SbNTeO7 in P1 | r²SCAN+D4 | density 4.46 g/cc
KSn(SO4)F in P-1 | r²SCAN+rVV10 | volume per atom 15.8 A^3/atom; vs measured: volume = 16.49 Å³/atom (diffraction)
Mo2Sb3O9(BO3) in P1 | r²SCAN with independent particles and HSE06's gap | independent-particle electronic dielectric constant 4.60 | Abbe number (ν_d) 14.5 | difference in optical absorption threshold between polarizations 0.27 eV | photovoltaic efficiency limit for an absorber thickness of 500 nm 2.4 % | absorption coefficient at 589 nm 0.00 per μm
TlBO3 in R-3c | r2SCAN | electron DOS mass 0.37 m0 | lightest principal electron mass 0.29 m0 | electron effective mass in the heaviest direction 0.61 m0 | CB to CB+1 separation ΔE at the CBM k-point 3.45 eV | m*_DOS,h 4.25 m0 | hole effective mass in the lightest direction 1.26 m0
chalcopyrite cadmium germanium phosphide in I-42d | r²SCAN+rVV10 | heavier-carrier mean m* 0.34 m0
B2 CaCd in Pm-3m, pH: 7 | a Pourbaix diagram (r²SCAN, with tabulated energies of ions and oxides) | aqueous decomposition free energy ΔG_pbx at 0 V and pH 7 2.42 eV/atom | fraction of atoms, not counting oxygen and hydrogen, that pass into solution or the gas phase at pH 7 and a potential of 0 V 100 % | volume ratio of oxygen-containing solid products to the parent phase at pH 7 and 0 V 0.0
LaH3 in P63cm, temperature: 300, bands: hse06, carriers: holes, doping: 19 | strained cells' stresses (r²SCAN) | longitudinal elastic stiffness given to AMSET 114 GPa
Mg2PCl in Pmc21 | r2SCAN | theoretical band gap 2.56 eV
Cs3Rh6Bi2As4 in I4mm | r2SCAN | enthalpy of formation -0.60 eV/atom
YPd2Al3 in P6/mmm | r2SCAN | phonon-limited resistivity at 300 K along the most conductive direction (r2SCAN) 10.74 micro-ohm cm | ρ_max/ρ_min over crystal directions in r2SCAN 1.6 | ρ_ph(77 K) from Ziman's formula with r2SCAN 2.21 micro-ohm cm | phonon-limited temperature coefficient of resistivity α (300 K) 0.37 % per K | Drude relaxation time at 300 K (r2SCAN) 11.5 fs | plasma energy ħω_p (r2SCAN) 5.45 eV
Zr2O in Pnnm | r2SCAN | net spin moment 0.00 μ_B/atom
LiPdCu2 in P4/mmm | r2SCAN | density 8.07 g/cc | E_compound − E_competing phases 10 meV per atom | cohesive energy (E_coh) 3.56 eV/atom | density of states at the Fermi energy 0.28 per eV per atom
GaSbO4 in Cmmm | HSE06 | theoretical smallest direct gap 3.05 eV
AgBe2AlS4 in R3m | r2SCAN | volume per atom 16.4 A^3/atom
Mg2RuRh in Fm-3m, wavelength: 633, thickness: 10 | PBEsol | mean absorption cross section per unit volume of a small sphere in water at wavelengths from 400 to 700 nm 28.1 μm² per μm³ | mean absorption cross section per unit volume of a small sphere in water at wavelengths from 700 to 1350 nm 2.6 μm² per μm³ | mean imaginary relative permittivity ε″ due to interband transitions in the 800–2500 nm range 23.8
AgCu2PSe3S in Pmn21, temperature: 300 | Boltzmann equation in PET-MAD, on a structure that the potential relaxed and DFT didn't | coherence fraction κ_C/κ_L at 300 K (MLIP, BTE) 27 % | relative contribution of four-phonon processes to the scattering of heat-carrying modes at 300 K, from the Boltzmann transport equation with a machine-learned potential 19 % | phonon mean free path at 50% cumulative lattice thermal conductivity at 300 K (BTE, machine-learning potential) 11.1 nm
NaLiPb2Te3 in R3m | r2SCAN | density 5.99 g/cc | cohesive energy (E_coh) 2.90 eV/atom
CuVO3 in Fmmm | r²SCAN+rVV10 | volume per atom 14.7 A^3/atom
terbium arsenide in Fm-3m | PBEsol | resistivity ρ at 300 K 20.4 micro-ohm cm
ThCr2Si2-type BaRu2As2 | PBEsol | ρ(300 K) for 8 nm × 8 nm wire 53.5 micro-ohm cm
RbGeI3 in P212121 | r²SCAN+rVV10 | theoretical band gap 2.38 eV
sodium trisilicate in Cmc21, gap: G0W0 | the Bethe-Salpeter equation (on r²SCAN's bands) | S_1 exciton binding energy (BSE) 1.301 eV | energy offset ΔE of the lowest optically bright exciton from the lowest singlet state 0.000 meV | energy of the first non-dark singlet exciton relative to the lowest singlet 0.000 meV | total oscillator strength per unit volume of the lowest-energy bright exciton 0.29 per nm³ | first bright exciton's oscillator strength in its most strongly absorbed polarisation 0.9 per nm³ | singlet–triplet exchange splitting of the lowest exciton 242.3 meV
ScZrRe in I4mm | r²SCAN+rVV10 | theoretical band gap 0.00 eV
LiPtTe in P63mc | r2SCAN | net spin moment 0.00 μ_B/atom
Ba2LaTaO6 in C2/m | HSE06 | theoretical smallest direct gap 5.23 eV | density 7.12 g/cc | E_compound − E_competing phases -14 meV per atom
LuSeBr in Pmmn | HSE06+D3 | theoretical smallest direct gap 3.05 eV | density 6.58 g/cc | E_compound − E_competing phases 2 meV per atom
CaAlTeBr3 in P3m1 | HSE06 | theoretical smallest direct gap 3.81 eV
Lu2ZrO2I4 in P3m1 | HSE06 with spin-orbit coupling | ΔE_g (smallest vertical gap minus band gap, HSE06 with SOC) 0.02 eV | E_g(HSE06) − E_g(HSE06+SOC) 0.07 eV
ZnGaBiTe in R3m | r²SCAN+rVV10 | volume per atom 29.8 A^3/atom
cesium germanium bromide in P4mm | r²SCAN+rVV10 | enthalpy of formation -1.24 eV/atom
CrSeBr in Pmmn, transition: Curie | r²SCAN+rVV10 fit to orders | Curie-Weiss temperature from energy mapping 336 K | magnon bandwidth W from a fit to the energies of magnetic configurations 80 meV | spin stiffness D (fit to magnetic orderings) 63 meV Å²
PbGa2Br4 in Cmmm | DD-RSH-CAM with spin-orbit coupling | theoretical band gap 1.88 eV